First-principles data

Calculations on a neutral Te interstitial in Bi2Sb2Se3Te3 (space group Cm) (30-atom cell, from the pure elements) with PBE+D3(BJ) yield a formation energy of 2.18 eV.

Calculations on cubic Ti2C with LDA yield an average volume per atom of 12.7 Å^3/atom.

Calculations on an atomically thin sheet of Sb2Se2Te (space group R-3m) (2 monolayers) with r2SCAN+rVV10 yield an IP of 5.20 eV.

With SevenNet-0 (machine-learned potential), we obtain for In2SnSiO7 (space group Cm) an average volume per atom of 13.9 Å^3/atom.

With r2SCAN, we obtain for a (111) thin film of intermetallic CuNi3 (t ≈ 8 Å, outermost Cu atoms replaced with Ag) an electronic DOS in a window of about ±0.2 eV centered on the Fermi energy of 0.996 states/eV per atom, a spin polarization near the Fermi level of -76.37 % and a largest atomic spin magnetic moment of 0.701 μ_B.

Calculations on a neutral Cl self-interstitial in rorisite (CaFCl) (48-atom host supercell) with HSE06 yield a calculated largest Eg near the Fermi energy of 6.002 eV, a calculated gap between the highest occupied and lowest unoccupied levels of 0.000 eV, a net spin magnetisation per cell of 1 μ_B and a largest atomic spin magnetic moment of 0.385 μ_B.

Calculations on ordered BeSe0.75S0.25 (space group P-43m) with PBE yield a formation enthalpy of -0.86 eV/atom.

Experiment gives MoTe2 (P21/m) a formation enthalpy of -84 kJ/mol (powder, 298.15 K, quoted from O'Hare and Hope). Calculations on 3R-MoTe2 (space group R3m) with rSCAN (remark: doubtful: it includes the strain energy of another functional's geometry) yield a formation enthalpy of -0.30 eV/atom.

Calculations on a Cu atom occupying a Zn lattice site in magnesium cadmium zinc oxide MgCdZnO3 (space group P3m1) (site fraction 1/4) with r2SCAN yield a net spin magnetisation per cell of 1 μ_B and a largest atomic spin magnetic moment of 0.660 μ_B.

Calculations on a ferroelectric LiNbO3(11-20) slab (10.3-Å-thick slab) with vdW-DF-cx yield an IP of 7.04 eV.

With PBEsol, we obtain for a Ge atom occupying a Ga lattice site in gallium phosphide GaP (space group R-3m) (site fraction 1/26) (remark: doubtful) a substitutional energy of 0.96 eV.

Measurements on In (I4/mmm) find a mean surface energy of 0.63 J/m² (generally measured just below melting point). With PBEsol, we obtain for a bcc In(001) slab (7.4-Å-thick slab) an E_surf of 0.46 J/m².

With LDA, we obtain for the (100) surface of InAl4P3As2 (space group Imm2) (4.0 Å film) (remark: doubtful: it includes the strain energy of another functional's geometry) an E_surf of 0.79 J/m².

Calculations on a (100) thin film of titanium oxide TiO2 (t ≈ 12 Å, outermost O atoms replaced with Se) with PBE yield an IP of 6.47 eV.

With PBE+U, we obtain for a neutral Cr self-interstitial in gold chromium vanadium oxide AuCrV2O7 (space group C2) (33-atom host supercell) a net spin magnetisation per cell of 15 μ_B and a largest atomic spin magnetic moment of 3.172 μ_B.

Calculations on MgSn2Ge3O6 (space group Pmm2) with rev-vdW-DF2 (remark: doubtful: it includes the strain energy of another functional's geometry) yield an energy relative to the composition-weighted average of MgSn5O6 and MgGe5O6 in their Pmm2 forms of 10.52 meV atom⁻¹.

With HSE06, we obtain for an ordered Mg0.5Zn0.5O(110) slab (space group P4/mmm) (6.4-Å-thick slab) an IP of 5.58 eV.

With r2SCAN, we obtain for an α-Ti3O5(001) slab (14.9-Å-thick slab) (remark: doubtful) a work function φ of 3.06 eV.

Calculations on a neutral P vacancy in KNiPS4 (space group P4_2/mnm) (pure-element reservoirs, 28-atom supercell) with PBEsol yield a formation energy of 3.24 eV.

With r2SCAN+D3(BJ), we obtain for a Se atom occupying a Cl lattice site (next to 2 Zn) in ordered Mg0.5Zn0.5Cl2 (space group P-4m2) (x_Se = 6.25%) a cell length a of 3.766 Å, a cell length c of 10.52 Å, an average nearest-neighbor distance at the 2-coordinate dopant site of 2.392 Å and a relative change in mean atomic volume of 1.324 %.

With PBE, we obtain for P substituting for S (site 2 of 3) in Hf4S7Se (space group P3m1) (1 in 21) (remark: doubtful: it includes the strain energy of another functional's geometry) a substitutional energy of 2.68 eV.

With PBE, we obtain for an ordered In0.5Al0.5N(11-20) slab (space group P3m1) (9.9-Å-thick slab) a CBM depth below vacuum of 4.22 eV.

Calculations on a neutral Ga vacancy (site 2 of 2) in ordered In0.5Ga0.375Al0.125N (space group P-4) (32-atom host supercell) with PBEsol yield a mean outward relaxation of the nearest neighbours around the defect of 0.358 Å and a maximum change in position of a host atom of 0.358 Å.

With LDA, we obtain for a Sc atom occupying a Hf lattice site in rocksalt HfC (space group Fm-3m) (site fraction 1/16) a substitutional energy of 1.10 eV.

With HSE06@PBE, we obtain for a sheet of CaBiS2F (space group P4/nmm) (1 layer) a CBM depth below vacuum of 3.99 eV.

With PBEsol, we obtain for the (001) surface of high-temperature clinoenstatite (MgSiO3) (space group C2/c) (7.4 Å film) an E_surf of 1.29 J/m².

With PBEsol, we obtain for ordered Ge0.5Si0.5O2 (space group C222_1) an average ε∞ of 2.605 and a directionally averaged long-wavelength refractive index of 1.614.

Calculations on the barium manganese oxide Ba2MnO3 (space group C2/c) with PBE (remark: not the ground state) yield a cell length a of 5.948 Å, a unit-cell edge length b of 11.57 Å, a cell length c of 12.70 Å, a mass density of 5.748 g/cm^3, a ⟨dNN⟩ of 2.244 Å and a lattice parameter β (conventional cell) of 93.22 degrees.

With PBE, we obtain for a neutral Si vacancy in GeSiN2O (space group Cm) (30-atom host supercell) a net spin magnetisation per cell of 4 μ_B.

Calculations on ordered In0.5Al1.5O3 (space group R3) with LDA (remark: doubtful: it includes the strain energy of another functional's geometry) yield a formation enthalpy of -3.05 eV/atom.

Calculations on intermetallic CoPtNi (space group P3m1) with PBEsol yield an average volume per atom of 12.3 Å^3/atom.

Calculations on the (001) surface of HfTiN2 (space group Pmmn) (12.5 Å film) with SevenNet-l3i5 (machine-learned potential) yield an E_surf of 2.41 J/m².